DFT results

2H-WS2 (space group P63/mmc), sheet, 4 layers by rev-vdW-DF2 => electron affinity 4.26 eV; vs measured: WS2 (R3m): electron affinity = 3.62 eV (film, 1 layer, inverse photoemission with UPS)
NaCdSb(010) surface (space group Pnma), 9.4-Å-thick slab by PBEsol => electron affinity 3.45 eV
ordered In0.5Ga0.5Sb(11-20) surface (space group P3m1), 9.1-Å-thick slab by PBE => electron affinity 3.83 eV
2H-CuAlO2 (space group P63/mmc), (11-20) surface, 7.1 Å film by RPBE => electron affinity 2.83 eV
SrTe, (001) film, about 13 Å thick, with Sn for the outermost Sr by r2SCAN => electron affinity 4.00 eV
Ge2Si(100) surface (space group I-4m2), 8.0 Å layer with hydrogen surface passivation by revPBE => electron affinity 3.22 eV
Si (space group Ia-3), (110) surface, 7.1 Å film, hydrogen-capped by PBE => electron affinity 3.58 eV
SiO2(010) surface (space group Cc), 13.1-Å-thick slab by rVV10 => electron affinity 5.06 eV; vs measured: SiO2 (phase not stated): electron affinity = 0.9 eV
4H-Ge(0001) surface, 6.7 Å layer with hydrogen surface passivation by HSE06 => electron affinity 3.72 eV
ThGeO4 (space group I41/a), (001) surface, 5.7 Å film by LDA => electron affinity 3.25 eV
CdHgSeTe (space group P3m1), (11-20) surface, 6.8 Å film by PBEsol+D3(BJ) => electron affinity 3.86 eV
ordered Cd0.5Mg0.5S0.5Se0.5(11-20) surface (space group P3m1), 8.3-Å-thick slab by HSE06@PBE => electron affinity 3.66 eV
ordered Na0.75Li0.25I(10-10) surface (space group R-3m), 6.5-Å-thick slab by WC => electron affinity 2.04 eV
ordered Na0.5Li0.5NbBr6 (space group Pc), 2D sheet, 2-layer slab by PBE+D3(BJ) (remark: doubtful) => electron affinity 5.20 eV
InSb, (10-10)-oriented slab, thickness of about 12 Å, with substitution of the outermost Sb by P by r2SCAN => electron affinity 4.42 eV
SnPt2S2Te4, 2D sheet by LDA => electron affinity 4.42 eV
LaLuO3(11-20) surface (space group P3m1), 7.5-Å-thick slab by PBE => electron affinity 1.38 eV
In3PAsSb(100) surface (space group Imm2), 8.9-Å-thick slab by SCAN => electron affinity 4.04 eV
corundum (Al2O3), (10-11) surface, 4.0-Å-thick slab by r²SCAN+D3(BJ) => electron affinity 3.13 eV; vs measured: Al2O3 (phase not stated): electron affinity = 1.92 eV
ordered Sc0.5In0.5N(11-20) surface (space group P3m1), 5.3-Å-thick slab by PBEsol => electron affinity 3.55 eV
YLuAsBi (space group R3m), (11-20) surface, 4.2 Å film by PBEsol => electron affinity 3.74 eV
ordered In0.5Ga0.5As(11-20) surface (space group P3m1), 10.3-Å-thick slab by PBEsol => electron affinity 4.08 eV
ordered InSe0.5S0.5 (space group R3m), 2D sheet, 3-layer slab by r²SCAN+D3(BJ) (remark: doubtful) => electron affinity 4.65 eV
SnC (space group P3m1), (11-20) surface, 3.5 Å film by LDA => electron affinity 4.15 eV